We ran r²SCAN on magnesium molybdenum boride (MgMoB4) in P6/mmm, no. 191 and found that its formation energy per atom is -0.3 eV per atom.
When yttrium iron rhodium arsenide (YFe3RhAs12) in P21/m, no. 11 is calculated with r²SCAN, the formation energy per atom is -0.4 eV per atom.
When lanthanum indium fluoride (La2InF) in P4/nmm, no. 129 is calculated with r²SCAN, the formation energy per atom is -1.7 eV per atom.
When magnesium zirconium nitride (MgZr2N3) in P-3m1, no. 164 is calculated with r²SCAN, the formation energy per atom is -1.7 eV per atom.
We ran r²SCAN on intermetallic CdIn4Sn in Cmmm, no. 65 and found that its formation energy per atom is 0.1 eV per atom.
We ran r²SCAN on uranium molybdenum oxide (UMoO6) in P4/nmm, no. 129 and found that its formation energy per atom is -2.6 eV per atom. As measured, UMoO6 (P21/c) has a formation enthalpy of -1972 kJ/mol (give or take 0.017, at 298 K, by scanning calorimetry of its decomposition).
When indium iodide (InI) in Cmcm, no. 63 is calculated with r²SCAN+rVV10, the formation energy per atom is -0.5 eV per atom. Measurements on InI (Cmcm) find a formation enthalpy of -116.4 kJ/mol (298 K).
We ran r²SCAN+rVV10 on thallium copper tantalum telluride (TlCu2TaTe4) in C2, no. 5 and found that its formation energy per atom is -0.3 eV per atom.
When ZnGa2ON2 in P3m1, no. 156 is calculated with HSE, the formation energy per atom is -0.9 eV per atom.
We ran HSE on Sr3In2O6 in I4/mmm and found that its formation energy per atom is -2.2 eV per atom.
When yttrium bismuth telluride (Y2Bi3Te) in P4mm, no. 99 is calculated with r²SCAN, the formation energy per atom is -0.8 eV per atom.
When Li2CrF4 in C2/m is calculated with r²SCAN+U, the formation energy per atom is -2.9 eV per atom.
We ran r²SCAN on Se2S in P21/c, no. 14 and found that its formation energy per atom is 0.0 eV per atom.
When Nb5Ni2B5 in Cmcm is calculated with r²SCAN, the formation energy per atom is -0.7 eV per atom.
We ran r²SCAN on fluorite-type NbH2 in Fm-3m and found that its formation energy per atom is -0.3 eV per atom.
We ran r²SCAN+rVV10 on (NO2)NbF6 in Cmmm, no. 65 and found that its formation energy per atom is -2.3 eV per atom.
When intermetallic Y2Mg2Ru in I4/mmm, no. 139 is calculated with r²SCAN+rVV10, the formation energy per atom is -0.2 eV per atom.
When MoGeAs in Cm, no. 8 is calculated with HSE, the formation energy per atom is -0.2 eV per atom.
When PbPoS3 in R3c is calculated with r²SCAN+rVV10, the formation energy per atom is -0.2 eV per atom.
When intermetallic SrLaMn2Sn2 in P4mm, no. 99 is calculated with r²SCAN, the formation energy per atom is -0.5 eV per atom.
When Rh8ZnSi3 in Pm is calculated with r²SCAN, the formation energy per atom is -0.6 eV per atom.
We ran HSE on Ca3SiO in Pnma and found that its formation energy per atom is -1.5 eV per atom.
We ran r²SCAN+rVV10 on Sn4GeSe5 in Pnma, no. 62 and found that its formation energy per atom is -0.4 eV per atom.
When Os8Al4Ge3Si6 in C2/c, no. 15 is calculated with r²SCAN, the formation energy per atom is -0.4 eV per atom.
We ran r²SCAN on Cd2Te3O8 in P1, no. 1 and found that its formation energy per atom is -1.2 eV per atom.
We ran r²SCAN on orthorhombic GeS and found that its formation energy per atom is -0.3 eV per atom. When GeS (Pnma) is measured, the formation enthalpy is -69 kJ/mol (orthorhombic).
We ran r²SCAN on tantalum boride (Ta2B) in Fddd, no. 70 and found that its formation energy per atom is -0.6 eV per atom.
When Ba2LaLuAl2O8 in P21, no. 4 is calculated with r²SCAN, the formation energy per atom is -3.4 eV per atom.
We ran r²SCAN on sodium tungsten oxide (Na4WO5) in P-1, no. 2 and found that its formation energy per atom is -2.2 eV per atom.
We ran r²SCAN on zirconium tin oxide (ZrSn2O6) in C2/m, no. 12 and found that its formation energy per atom is -2.4 eV per atom.
When V2GaAl5 in P4/mmm is calculated with r²SCAN, the formation energy per atom is -0.3 eV per atom.
When scandium titanium carbide (Sc2TiC3) in P-3m1, no. 164 is calculated with r²SCAN, the formation energy per atom is -0.5 eV per atom.